Simulation summary

PET-OMAD-S (machine-learned potential) predicts that diamond (C) (at 9 GPa) has a longitudinal sound velocity v$_l$ (polycrystalline) of 17.49 km s⁻¹, a polycrystalline transverse sound velocity of 11.58 km s⁻¹ and a Debye temperature from elastic constants of 2138 K. Measurements on C (diamond, 3-layer polytype, Fd-3m) at ambient pressure find a Debye temperature of 1860 K (calorimetric, fitted where Cm = half of 3R). Measurements on C (diamond, Fd-3m) at ambient pressure find a longitudinal speed of sound of 17.5 km/s and a transverse speed of sound of 12.8 km/s. PET-OMAD-S (machine-learned potential) gives zinc blende GaSb (at 1 GPa) a longitudinal sound velocity v$_l$ (polycrystalline) of 3.924 km s⁻¹, a polycrystalline transverse sound velocity of 2.144 km s⁻¹ and a Debye temperature from elastic constants of 234.6 K. When GaSb (F-43m) at ambient pressure is measured, the longitudinal speed of sound is 4.26 km/s (298 K) and the transverse speed of sound is 2.52 km/s. When GaSb (zincblende, F-43m) at ambient pressure is measured, the Debye temperature is 269 K (calorimetric, low-temperature limit). PET-OMAD-S (machine-learned potential) gives half-Heusler ScPtSb (F-43m) a longitudinal sound velocity v$_l$ (polycrystalline) of 4.354 km s⁻¹, a polycrystalline transverse sound velocity of 2.360 km s⁻¹ and a Debye temperature from elastic constants of 284.4 K. DFT (LDA) predicts that CoOs3Al4 (Im-3m) has a longitudinal sound velocity v$_l$ (polycrystalline) of 5.839 km s⁻¹, a polycrystalline transverse sound velocity of 3.181 km s⁻¹ and a Debye temperature from elastic constants of 452.5 K. DFT-PBEsol gives ordered ZnS$_{0.5}$Te$_{0.5}$ (No. 115) (+2.4% biaxial strain in the (001) plane) a longitudinal sound velocity v$_l$ (polycrystalline) of 4.284 km s⁻¹, a polycrystalline transverse sound velocity of 2.314 km s⁻¹ and a Debye temperature from elastic constants of 267.5 K. DFT-PBEsol gives gray tin (Sn) (-1.6% uniaxial strain along [110]) a longitudinal sound velocity v$_l$ (polycrystalline) of 3.585 km s⁻¹, a polycrystalline transverse sound velocity of 1.965 km s⁻¹ and a Debye temperature from elastic constants of 200.3 K. In experiments on unstrained Sn (I41/amd), the longitudinal speed of sound is 3.32 km/s (293 K, isotropic solid) and the transverse speed of sound is 1.67 km/s (293 K, isotropic solid). In experiments on unstrained Sn (gray, Fd-3m), the Debye temperature is 210 K. DFT-PBEsol gives rock salt MgS (+1.5% shear strain between [110] and [001]) a longitudinal sound velocity v$_l$ (polycrystalline) of 7.495 km s⁻¹, a polycrystalline transverse sound velocity of 4.517 km s⁻¹ and a Debye temperature from elastic constants of 574.1 K. DFT-PBE predicts that rock salt PbSe has a longitudinal sound velocity v$_l$ (polycrystalline) of 3.224 km s⁻¹, a polycrystalline transverse sound velocity of 1.837 km s⁻¹ and a Debye temperature from elastic constants of 195.6 K. Experimentally, it has a longitudinal speed of sound of 3200 m/s, or 3.2 km/s (300 K, ultrasonic pulse-echo), a transverse speed of sound of 1750 m/s (300 K, ultrasonic pulse-echo) and a Debye temperature of 138 K (200 K, calorimetric). DFT-PBEsol predicts that chalcopyrite GaP$_{0.5}$As$_{0.5}$ has a longitudinal sound velocity v$_l$ (polycrystalline) of 5.272 km s⁻¹, a polycrystalline transverse sound velocity of 3.173 km s⁻¹ and a Debye temperature from elastic constants of 376.8 K. PET-OMat-S (machine-learned potential) predicts that LiHgAs (lithium mercury arsenide) (No. 216) has a longitudinal sound velocity v$_l$ (polycrystalline) of 3.205 km s⁻¹, a polycrystalline transverse sound velocity of 1.710 km s⁻¹ and a Debye temperature from elastic constants of 203.6 K. PET-OMat-S (machine-learned potential) predicts that NaTl-type NaIn has a longitudinal sound velocity v$_l$ (polycrystalline) of 2.792 km s⁻¹, a polycrystalline transverse sound velocity of 1.462 km s⁻¹ and a Debye temperature from elastic constants of 163.8 K. DFT-PBEsol predicts that Al1 As2 B1 (No. 115) (+0.5% uniaxial strain along [100]) has a longitudinal sound velocity v$_l$ (polycrystalline) of 6.413 km s⁻¹, a polycrystalline transverse sound velocity of 3.786 km s⁻¹ and a Debye temperature from elastic constants of 475.8 K. PET-OMAD-S (machine-learned potential) predicts that ZrCu$_2$Zn intermetallic (No. 225) has a longitudinal sound velocity v$_l$ (polycrystalline) of 4.585 km s⁻¹, a polycrystalline transverse sound velocity of 2.033 km s⁻¹ and a Debye temperature from elastic constants of 281.1 K. PET-OMat-S (machine-learned potential) gives AgCuPt intermetallic (No. 216) a longitudinal sound velocity v$_l$ (polycrystalline) of 3.511 km s⁻¹, a polycrystalline transverse sound velocity of 1.334 km s⁻¹ and a Debye temperature from elastic constants of 175.1 K. DFT-PBEsol gives galena (PbS) a longitudinal sound velocity v$_l$ (polycrystalline) of 3.669 km s⁻¹, a polycrystalline transverse sound velocity of 2.067 km s⁻¹ and a Debye temperature from elastic constants of 231.9 K. In experiments on it, the longitudinal speed of sound is 3.65 km/s (from the elastic moduli and density), the transverse speed of sound is 1840 m/s, or 1.84 km/s (cubic, 298 K) and the Debye temperature is 227 K (200 K, calorimetric). DFT (LDA) predicts that zinc-blende ZnS (F-43m) has a longitudinal sound velocity v$_l$ (polycrystalline) of 5.586 km s⁻¹, a polycrystalline transverse sound velocity of 2.912 km s⁻¹ and a Debye temperature from elastic constants of 365.6 K. In experiments on ZnS (F-43m), the longitudinal speed of sound is 5.51 km/s (β), the transverse speed of sound is 2.78 km/s (from the shear modulus and density) and the Debye temperature is 310 K (sphalerite). PET-OMAD-S (machine-learned potential) gives B2 MgAg (No. 221) a longitudinal sound velocity v$_l$ (polycrystalline) of 4.074 km s⁻¹, a polycrystalline transverse sound velocity of 2.089 km s⁻¹ and a Debye temperature from elastic constants of 267.6 K. PET-OMAD-S (machine-learned potential) predicts that C1 N3 Zr4 (No. 221) has a longitudinal sound velocity v$_l$ (polycrystalline) of 7.616 km s⁻¹, a polycrystalline transverse sound velocity of 4.418 km s⁻¹ and a Debye temperature from elastic constants of 637.4 K. MACE-MPA-0 (machine-learned potential) predicts that TaWTiRu (F-43m) has a longitudinal sound velocity v$_l$ (polycrystalline) of 5.281 km s⁻¹, a polycrystalline transverse sound velocity of 2.407 km s⁻¹ and a Debye temperature from elastic constants of 321.6 K. PET-OMAD-S (machine-learned potential) predicts that L12 Ag3Au (Pm-3m) has a longitudinal sound velocity v$_l$ (polycrystalline) of 3.705 km s⁻¹, a polycrystalline transverse sound velocity of 1.790 km s⁻¹ and a Debye temperature from elastic constants of 234.6 K. PET-OMAD-S (machine-learned potential) predicts that 3C-SiC (No. 216) (at 4 GPa) has a longitudinal sound velocity v$_l$ (polycrystalline) of 11.89 km s⁻¹, a polycrystalline transverse sound velocity of 7.335 km s⁻¹ and a Debye temperature from elastic constants of 1112 K. Experimentally, SiC (3C, F-43m) at ambient pressure has a Debye temperature of 1200 K (300 K). Experimentally, SiC (cubic, F-43m) at ambient pressure has a longitudinal speed of sound of 11.2 km/s. Experimentally, SiC (phase not stated) at ambient pressure has a transverse speed of sound of 7.43 km/s (ultrasonic). PET-OMAD-S (machine-learned potential) predicts that fluorite-type PtGa2 (Fm-3m) has a longitudinal sound velocity v$_l$ (polycrystalline) of 3.874 km s⁻¹, a polycrystalline transverse sound velocity of 1.607 km s⁻¹ and a Debye temperature from elastic constants of 209.4 K. DFT-PBEsol gives antifluorite Li$_2$S (-1.5% biaxial strain in the (110) plane) a longitudinal sound velocity v$_l$ (polycrystalline) of 7.328 km s⁻¹, a polycrystalline transverse sound velocity of 4.493 km s⁻¹ and a Debye temperature from elastic constants of 602.9 K. DFT-PBEsol gives O4 Ru1 Si1 (No. 109) a longitudinal sound velocity v$_l$ (polycrystalline) of 9.124 km s⁻¹, a polycrystalline transverse sound velocity of 5.065 km s⁻¹ and a Debye temperature from elastic constants of 805.2 K. DFT-PBEsol gives LiF (lithium fluoride) (No. 225) a longitudinal sound velocity v$_l$ (polycrystalline) of 7.378 km s⁻¹, a polycrystalline transverse sound velocity of 4.472 km s⁻¹ and a Debye temperature from elastic constants of 735.1 K. Experimentally, LiF (Fm-3m) has a longitudinal speed of sound of 7.16 km/s, a transverse speed of sound of 4.285 km/s (rock salt, 297 K, adiabatic, Hill average from single-crystal constants, resonance) and a Debye temperature of 740 K (calorimetric, specific heat). DFT-PBEsol predicts that Y2TlAg (Fm-3m) has a longitudinal sound velocity v$_l$ (polycrystalline) of 3.635 km s⁻¹, a polycrystalline transverse sound velocity of 1.878 km s⁻¹ and a Debye temperature from elastic constants of 215.0 K. DFT-PBEsol predicts that L12 AlCu$_3$ (No. 221) has a longitudinal sound velocity v$_l$ (polycrystalline) of 5.422 km s⁻¹, a polycrystalline transverse sound velocity of 2.659 km s⁻¹ and a Debye temperature from elastic constants of 388.2 K. PET-OMAD-S (machine-learned potential) predicts that Tc (No. 225) has a longitudinal sound velocity v$_l$ (polycrystalline) of 5.867 km s⁻¹, a polycrystalline transverse sound velocity of 2.919 km s⁻¹ and a Debye temperature from elastic constants of 403.9 K. In the lab, Tc (P63/mmc) shows a Debye temperature of 454 K (compiled low-temperature limit). In the lab, Tc (hcp, P63/mmc) shows a longitudinal speed of sound of 6220 m/s (polycrystal, 298 K) and a transverse speed of sound of 3270 m/s (polycrystal, 298 K). DFT-PBEsol predicts that LiNiH$_2$ (lithium nickel hydride) (No. 123) has a longitudinal sound velocity v$_l$ (polycrystalline) of 6.891 km s⁻¹, a polycrystalline transverse sound velocity of 3.981 km s⁻¹ and a Debye temperature from elastic constants of 716.7 K. DFT-PBEsol gives ordered Sc$_{0.5}$Al$_{0.5}$N (No. 160) (+0.8% uniaxial strain along [1-100]) a longitudinal sound velocity v$_l$ (polycrystalline) of 8.464 km s⁻¹, a polycrystalline transverse sound velocity of 4.123 km s⁻¹ and a Debye temperature from elastic constants of 596.3 K. PET-OMAD-S (machine-learned potential) predicts that cubic CdF$_2$ (at 10 GPa) has a longitudinal sound velocity v$_l$ (polycrystalline) of 5.469 km s⁻¹, a polycrystalline transverse sound velocity of 2.299 km s⁻¹ and a Debye temperature from elastic constants of 337.2 K. As measured, CdF2 (Fm-3m) at ambient pressure has a Debye temperature of 328 K. As measured, CdF2 (fluorite, Fm-3m) at ambient pressure has a longitudinal speed of sound of 4.838 km/s (295 K, Hill average of single-crystal constants, ultrasonic pulse) and a transverse speed of sound of 2.26 km/s (295 K, Hill average of single-crystal constants, ultrasonic pulse). PET-OMAD-S (machine-learned potential) gives L12 Pd$_3$Ti a longitudinal sound velocity v$_l$ (polycrystalline) of 5.488 km s⁻¹, a polycrystalline transverse sound velocity of 3.028 km s⁻¹ and a Debye temperature from elastic constants of 412.4 K.